First-principles data

At the r2SCAN+rVV10 level, a neutral Cu vacancy in Cu2BeSiTe4 (I-42m) shows a vacancy-induced change in total magnetic moment of 0.00 μ_B.
At the DFT-r2SCAN level, the (121) surface plane of orthorhombic Ca3Cu4Sn4 (Immm) (remark: on (121)) shows a r2SCAN CO2(g) dissociative chemisorption barrier of 0.00 eV.
According to DFT-r2SCAN, the (001) surface plane of tetragonal Pd5AgP (P4/mmm) has an E_surf of 1.34 J/m2.
At the RPBE level, the (100) surface of In3AlAs4 (P-43m) (remark: relaxed again to a volume 8% larger than its try's) shows a ΔE_C (RPBE) of 4.05 eV.
According to DFT-r2SCAN, β-TaON (P21/c) has a ρ of 10.95 g cm⁻³, a decomposition energy (negative if stable) of -53 meV atom⁻¹ and an E_coh of 7.37 eV per atom.
At the DFT-r2SCAN level, Ru63Pt (Fmm2) shows a formation energy from the elements of 0.00 eV per atom.
At the DFT-r2SCAN level, orthorhombic Sc7Ru2Te2 (Imm2) shows a formation energy from the elements of -0.75 eV per atom.
According to DFT-r2SCAN, tetragonal CdIn2GeN4 (I-42m) has a volume of 14.3 A^3/atom.
According to r2SCAN+rVV10, tetragonal PdGe7Te16 (I-4) has a shear elastic modulus of 14 GPa and an E of 35 GPa.
According to the study of adsorption in HSE06 (starting from r2SCAN's structures), the (101) surface plane of orthorhombic SrPdIn (Pnma) has an energy of hydrogen adsorption with the Heyd–Scuseria–Ernzerhof (HSE06) functional of -0.29 eV, an energy of sulfur adsorption with the Heyd–Scuseria–Ernzerhof (HSE06) functional of -1.961 eV and a HSE06 adsorption energy of H relative to that of S of 1.67 eV.
At the DFT-r2SCAN level, the (110) surface of Zr3BiN (Pm-3m) shows an E_surf of 1.13 J/m2.
According to r2SCAN+rVV10, tetragonal ordered In0.75Ga0.25Sb (I-42m) has a ρ of 5.67 g cm⁻³, a decomposition energy (negative if stable) of 5 meV atom⁻¹ and an E_coh of 2.97 eV per atom.
According to rev-vdW-DF2, orthorhombic YZnC (Cmcm) has a formation energy from the elements of -0.19 eV per atom.
At the DFT-r2SCAN level, rhombohedral LiCuTa2O6 (R3) shows a shear elastic modulus of 78 GPa and an E of 203 GPa.
According to the study of a defect (r2SCAN+rVV10, against HSE06's band edges), hydrogen at an interstitial site in orthorhombic Rb2AgNbSe4 (Fddd) has a defect formation energy at mid-gap under the most favorable growth conditions of 1.99 eV.
At the r2SCAN+rVV10 level, monoclinic Ca2HfF8 (C2/m) shows a ρ of 4.48 g cm⁻³ and an E_coh of 5.83 eV per atom.
According to DFT-HSE06, rhombohedral DyCu3S3 (R-3) (remark: 4f levels left out) has a calculated VBM–CBM gap of 2.19 eV. Experimentally, DyCu3S3 (trigonal, P-3) has a band gap of 1.6 eV (conductivity).
At the DFT-r2SCAN level, a neutral calcium vacancy defect in orthorhombic LiCaAs (Pnma) shows a vacancy-induced change in total magnetic moment of 0.00 μ_B.
According to DFT-HSE06, trirutile ZnSb2O6 has a calculated Eg (direct) of 2.72 eV and a calculated E_gap with SO coupling of 2.72 eV. When it is measured, the band gap is 3.35 eV (powder, UV-vis diffuse reflectance).
At the r2SCAN+rVV10 level, orthorhombic Ti7Bi (Cmmm) shows a largest local moment of 1.16 μ_B, a net magnetization of 0.00 T and an abs(P(EF)) of 0.00 %.
According to r2SCAN+rVV10, orthorhombic GdO(NO2) (Cmme) has a net spin moment of 0.00 Bohr magnetons per atom.
According to DFT-r2SCAN, the (001) surface of Ta5W3 (P4/mmm) has an E_surf of 2.86 J/m2.
According to DFT-r2SCAN, orthorhombic RbHf2Se6 (Immm) has a shear elastic modulus of 27 GPa and an E of 69 GPa.
At the DFT-r2SCAN level, the (001) surface plane of cubic Ti2WIn (Fm-3m) (slab: large) shows a meta-GGA (r2SCAN) adsorption energy for *F of -2.837 eV.